DFT results

Pb2SSe (R-3m) / r²SCAN / volume 28.0 Å³/atom
Bi$_2$InN$_3$ (P-3m1) / PET-OMat-S (machine-learned potential) / volume 15.7 Å³/atom
CoNiAl (Cm), (001) in-plane biaxial strain of -2% / GGA-PBE / volume 11.4 Å³/atom
pyrochlore lanthanum dititanate (Fd-3m) / MACE-MPA-0 (machine-learned potential) / volume 13.1 Å³/atom; vs measured: La2Ti2O7 (P21): volume = 12.65 Å³/atom (diffraction)
Ta2NbW2C5 (C2/m) / r²SCAN / volume 10.9 Å³/atom
In3AlO6 (R3), +0.75% uniaxial strain along [1-100] / SevenNet-0 (machine-learned potential) / volume 12.0 Å³/atom
LaVBi3 (Pbcm) / GGA-PBE / volume 28.6 Å³/atom
SnSiTe (P4/nmm), (001) in-plane biaxial strain of +2.4% / rev-vdW-DF2 / volume 27.2 Å³/atom
rock-salt TaC (Fm-3m) / GGA-PBEsol / volume 11.0 Å³/atom; vs measured: volume = 11.04 Å³/atom (diffraction)
FeCoB$_2$ (Pmn2$_1$), (001) in-plane biaxial strain of +0.75% / PET-OMat-S (machine-learned potential) / volume 7.9 Å³/atom
Al$_4$GeO$_8$ (C2/m) / GGA-PBEsol / volume 10.0 Å³/atom
Ga$_3$PO$_7$ (R3m) / GGA-PBE / volume 11.5 Å³/atom; vs measured: volume = 11.06 Å³/atom (293 K, diffraction)
ZnIn$_2$SnO$_6$ (P-6m2), under 10 GPa / PET-OMAD-S (machine-learned potential) / volume 12.0 Å³/atom
CuNbO3 (R-3c) / WC / volume 11.0 Å³/atom; vs measured: CuNbO3 (C2/m): volume = 13.54 Å³/atom (diffraction)
KSrHfBiO$_6$ (P4/nmm) / GGA-PBEsol / volume 14.2 Å³/atom
AlB2-type HfB2 (P6/mmm) / GGA-PBE / volume 10.0 Å³/atom; vs measured: volume = 9.90 Å³/atom (diffraction)
ordered GaSe$_{0.5}$S$_{0.5}$ (P-6m2), P-6m2 configuration, 0% heteroatomic pairs / PBE+D3(BJ) / volume 23.1 Å³/atom
Na$_2$CaOF$_2$ (P4/mmm) / PET-MAD-S 1.6+D3(BJ) (machine-learned potential) / volume 16.1 Å³/atom
Pb$_3$HfSn$_2$O$_9$ (Cmmm) / GGA-PBE / volume 14.2 Å³/atom
Cu$_2$PbGeS$_4$ (I-4) / r²SCAN / volume 21.7 Å³/atom
beta-cristobalite-type germanium(IV) oxide (I-42d) / MACE-MPA-0+D3(BJ) (machine-learned potential) / volume 16.3 Å³/atom; vs measured: GeO2 (P42/mnm): volume = 9.26 Å³/atom (diffraction)
AuInTe2 (P-6m2) / DFT-LDA / volume 32.7 Å³/atom
TiTaAl$_2$ (C2/m) / MACE-MPA-0 (machine-learned potential) / volume 16.3 Å³/atom
B2 rubidium iodide / DFT-LDA / volume 38.3 Å³/atom; vs measured: RbI (Fm-3m): volume = 49.47 Å³/atom (diffraction)